- ordered Cd$_{0.5}$Hg$_{0.5}$Br$_2$ (space group #115), +1% (001) biaxial strain: PBE+D3(BJ) strain energy E$_s$ 0.307 meV/atom, average in-plane stress (tensile positive) 0.170 GPa
- PtCu$_2$Al$_2$ (space group #160): EAM (force field) (remark: doubtful: it relaxed to a cell whose proportions differ from the given one's by over 8%; without LO-TO splitting) highest optical phonon frequency at Γ 283 1/cm
- MnTe (space group #194): PBE (remark: doubtful: it relaxed to a cell whose proportions differ from the given one's by over 8%) density of states at the Fermi level 0.658 states/eV per atom, mean Fermi velocity ⟨v$_F$⟩ 4.430 10⁵ m/s, spin polarization near the Fermi level -1.48 %, largest on-site spin moment 3.796 μB; vs experiment: MnTe (NiAs type, P63/mmc): ordered moment = 5 μB (for Mn)
- MgZnI4 (space group P2/m): MACE-MPA-0+D3(BJ) (machine-learned potential) mean atomic volume 32.5 Å³/atom
- LiInO$_2$ (space group #123), under an applied pressure of 10 GPa: rev-vdW-DF2 electronic density of states near the Fermi level (within about 0.2 eV) 0.068 states/eV per atom
- RbCuAlN2 (space group P-4m2), +1.5% biaxial strain in the (001) plane: PET-OMat-S (machine-learned potential) strain energy E$_s$ 3.412 meV/atom, average in-plane stress (tensile positive) 2.012 GPa
- Cd$_4$Zn$_3$S$_7$ (space group #44): PET-OMAD-S+D3(BJ) (machine-learned potential) G$_{VRH}$ 22.28 GPa, Young's modulus (Voigt–Reuss–Hill average) 60.44 GPa, Poisson's ratio ν$_H$ in the Hill approximation 0.356, longitudinal sound velocity v$_l$ (polycrystalline) 4.568 km/s, transverse acoustic velocity v$_T$ in polycrystalline form 2.158 km/s, elastic-constant Debye temperature T$_D$ 259.7 K
- proustite (Ag$_3$AsS$_3$): PET-MAD-S 1.6 (machine-learned potential) formation enthalpy -0.18 eV/atom; vs experiment: formation enthalpy = -111 kJ/mol (by high-temperature calorimetry)
- HfO2 (space group P42/nmc): LAK (remark: doubtful: it includes the strain energy of another functional's geometry) ΔE relative to P21/c 53.68 meV/atom
- open-framework Si (Si24) (space group Cmcm): GFN1-xTB (tight binding) longitudinal sound velocity v$_l$ (polycrystalline) 7.689 km/s, transverse acoustic velocity v$_T$ in polycrystalline form 4.120 km/s, elastic-constant Debye temperature T$_D$ 476.7 K; vs experiment: Si (Fd-3m): transverse speed of sound = 5.84 km/s (approximate, anisotropic); Si (diamond structure, Fd-3m): longitudinal speed of sound = 8433 m/s; Si (diamond, Fd-3m): Debye temperature = 647 K (0 K)
- Pd6GeSi2 (space group P-62m), +1% biaxial strain in the (0001) plane: PBEsol calculated energy band gap 0.00 eV
- inverse perovskite LiSrH3 (space group Pm-3m): PBEsol G$_{VRH}$ 49.65 GPa, Young's modulus (Voigt–Reuss–Hill average) 109.6 GPa, elastic modulus C$_{11}$ 116.1 GPa, elastic modulus C$_{12}$ 11.10 GPa, elastic modulus C$_{44}$ 47.85 GPa
- L10 FePd (space group #123), spin-polarized, FM: PBE electronic density of states near the Fermi level (within about 0.4 eV) 0.721 states/eV per atom, spin polarization near the Fermi level -59.09 %, largest on-site spin moment 2.941 μB; vs experiment: FePd (P4/mmm): ordered moment = 3.01 μB (for Fe, extrapolated from room temperature to 0 K, by neutron diffraction)
- ordered CaMnSi$_{0.5}$Ge$_{1.5}$ (space group #71): PBE mean atomic volume 19.7 Å³/atom
- WNBr (space group #187): LDA formation enthalpy -0.06 eV/atom
- ordered Sc$_{0.75}$In$_{0.125}$Al$_{0.125}$N (space group #111): HSE06 calculated energy band gap 3.46 eV
- Ni4TiGeO8 (space group F-43m): MACE-MPA-0 (machine-learned potential) (remark: not the ground state) mean atomic volume 10.5 Å³/atom
- Cu$_2$ZnSnSe$_4$ (space group #121), -2.4% (110) biaxial strain: PBEsol strain energy E$_s$ 9.376 meV/atom, average in-plane stress (tensile positive) -2.718 GPa
- Pb$_2$SnTiO$_6$ (space group #99): MACE-MPA-0 (machine-learned potential) (remark: without LO-TO splitting) highest optical phonon frequency at Γ 713 1/cm
- RbTaO$_3$ (space group #160): LDA formation enthalpy -2.95 eV/atom
- KFe$_2$BiAs (space group #107), +1.5% (100) biaxial strain: PBEsol electronic density of states near the Fermi level (within about 0.2 eV) 0.493 states/eV per atom, spin polarization near the Fermi level 16.38 %, largest on-site spin moment 1.937 μB, average in-plane stress (tensile positive) -0.406 GPa
- SnHf$_5$N$_8$ (space group #216): PET-OMat-S (machine-learned potential) (remark: without LO-TO splitting) highest optical phonon frequency at Γ 771 1/cm
- In$_2$Al$_3$BN$_6$ (space group #8), keeping the Ga$_2$Al$_3$BN$_6$ lattice: PBEsol m$_e$* 0.33 mₑ
- GeSb2Se4, sheet, -1% uniaxial strain in its plane, at right angles to a shortest lattice vector: rev-vdW-DF2 (remark: doubtful: the gap is so narrow that the bands may be crossed or inverted) calculated minimum vertical band gap 0.413 eV
- WMoO6 (space group P4cc), -2.4% biaxial strain in the (001) plane, other dimensions held: LDA calculated minimum vertical band gap 0.870 eV
- ordered Cd$_{0.5}$Hg$_{0.5}$Te (space group #187): PET-OMAD-S (machine-learned potential) (remark: doubtful: it relaxed to a cell whose proportions differ from the given one's by over 8%) mean atomic volume 32.8 Å³/atom
- PbSn$_2$ (space group #3): PBE+D3 formation enthalpy 0.07 eV/atom
- Pt2Pd2GeSi3 (space group Pm), on the lattice of Pt2Ni2GeSi3: PBE calculated energy band gap 0.00 eV
- Pb4GeSeTe4 (space group R3m), -0.8% biaxial strain in the (0001) plane: PBEsol calculated energy band gap 0.32 eV
- RuIr (space group #187), -1% (0001) biaxial strain: rev-vdW-DF2 electronic density of states near the Fermi level (within about 0.2 eV) 0.907 states/eV per atom, mean Fermi velocity ⟨v$_F$⟩ 5.507 10⁵ m/s, strain energy E$_s$ 6.789 meV/atom, average in-plane stress (tensile positive) -7.752 GPa
- SrFe$_2$SnO$_6$ (space group #123): PET-OMat-S (machine-learned potential) (remark: without LO-TO splitting) highest optical phonon frequency at Γ 561 1/cm
- wurtzite AlN (space group P63mc): BLYP m$_e$* 0.30 mₑ